Computed values

Crystal & Space group & observed & Method & Formation energy [eV per atom] \\
\hline
LaAlSi & I4$_1$md, no. 109 & - & DFT (PBEsol) & -0.70 \\
BiSeI & Pnma, no. 62 & formation enthalpy = -102.7 kJ/mol (powder, 298 K, EMF of concentration cells) & r²SCAN+rVV10 & -0.44 \\